Calculated properties

Q: What does r2SCAN meta-GGA give for A15 Cr3Si (-3.6% (001) biaxial strain)?
A: The calculated VBM–CBM gap is 0.0 eV.
Experiment gives unstrained Cr3Si (A15, Pm-3n) a band gap of 0 eV (metallic, no gap).

Task: estimate the MVS result for Au3Sn6BiSb2 (C2/m).
Answer: calculated VBM–CBM gap 0.0 eV

Task: estimate the HSE06 hybrid DFT result for KBiS2 (No. 160) (at a pressure of 3 GPa).
Answer: calculated VBM–CBM gap 2.1 eV
In the lab, KBiS2 (R-3m) at ambient pressure shows a band gap of 1.55 eV (powder, diffuse reflectance).

Task: estimate the HSE06 hybrid DFT result for Sn6As5P (No. 8).
Answer: calculated VBM–CBM gap 0.6 eV